{"compound": "Sn₃N₄", "space_group": "I4₁/amd, no. 141", "method": "PBE", "unit-cell parameter a [Å]": 6.464, "c [Å]": 9.137}
{"compound": "LaPd₂P₂", "space_group": "Fmmm, no. 69", "method": "r²SCAN", "unit-cell parameter a [Å]": 5.949, "b-axis lattice constant [Å]": 5.957, "c [Å]": 9.954, "ρ_calc [g/cm^3]": 7.790, "mean nearest-neighbour (NN) spacing [Å]": 2.541, "average distance between P and its 5 nearest neighbours [Å]": 2.456}
{"compound": "MoCoAl₁₀", "space_group": "R3̄, no. 148", "method": "r²SCAN", "unit-cell parameter a [Å]": 4.856, "c [Å]": 25.91}
{"compound": "rhombohedral MoB₂", "experiment": "a = 3.015, c = 20.971 Å", "method": "r²SCAN", "unit-cell parameter a [Å]": 3.016, "c [Å]": 20.89}
{"compound": "TiZrNTe₂", "system": "vanadium-for-Zr substitution in a sheet, 1 of 7 replaced", "method": "PBEsol", "unit-cell parameter a [Å]": 3.347, "out-of-plane distance between the outermost atoms [Å]": 6.380, "average nearest-neighbor distance at the 3-coordinate dopant site [Å]": 2.132, "relative variation of the area per atom [%]": -0.883}
{"compound": "SnSi₂O₆", "space_group": "C2, no. 5", "method": "PBE", "unit-cell parameter a [Å]": 9.351, "b-axis lattice constant [Å]": 4.962, "c [Å]": 5.763, "ρ_calc [g/cm^3]": 3.364, "mean nearest-neighbour (NN) spacing [Å]": 1.676, "average distance between Sn and its 4 nearest neighbours [Å]": 1.947}
{"compound": "Ni₂GeSi", "space_group": "Pmn2₁, no. 31", "method": "PBE", "unit-cell parameter a [Å]": 3.393, "b-axis lattice constant [Å]": 5.331, "c [Å]": 5.737, "ρ_calc [g/cm^3]": 6.979, "mean nearest-neighbour (NN) spacing [Å]": 2.322, "shortest interatomic contact [Å]": 2.279}
{"compound": "Ti3O", "space_group": "P-31c", "system": "N substituting for O (site 1 of 2), 1 in 12", "method": "r²SCAN", "unit-cell parameter a [Å]": 5.133, "c [Å]": 9.474, "average nearest-neighbor distance at the 6-coordinate dopant site [Å]": 2.082, "volumetric strain based on volume per atom [%]": 0.088}
{"compound": "HfNbO₄", "space_group": "P4̄m2, no. 115", "method": "PBEsol", "unit-cell parameter a [Å]": 3.546, "c [Å]": 5.043, "ρ_calc [g/cm^3]": 8.782, "mean nearest-neighbour (NN) spacing [Å]": 2.050, "average distance between Hf and its 4 nearest neighbours [Å]": 2.061}
{"compound": "o-ZrRuP", "experiment": "a = 6.417, b = 3.862, c = 7.322 Å (on the paper's own axes)", "method": "r²SCAN", "unit-cell parameter a [Å]": 6.450, "b-axis lattice constant [Å]": 3.880, "c [Å]": 7.316}
{"compound": "TiSnS₂Se₂", "space_group": "P3m1, no. 156", "system": "In-for-Sn substitution, 1 of 4 replaced", "method": "PBE+D3(BJ)", "unit-cell parameter a [Å]": 3.604, "c [Å]": 11.48, "average nearest-neighbor distance at the 6-coordinate dopant site [Å]": 2.594, "volumetric strain based on volume per atom [%]": -2.153}
{"compound": "6H-SiC", "experiment": "a = 3.073, c = 15.07 Å (α, 6H)", "method": "PBE", "unit-cell parameter a [Å]": 3.095, "c [Å]": 15.19}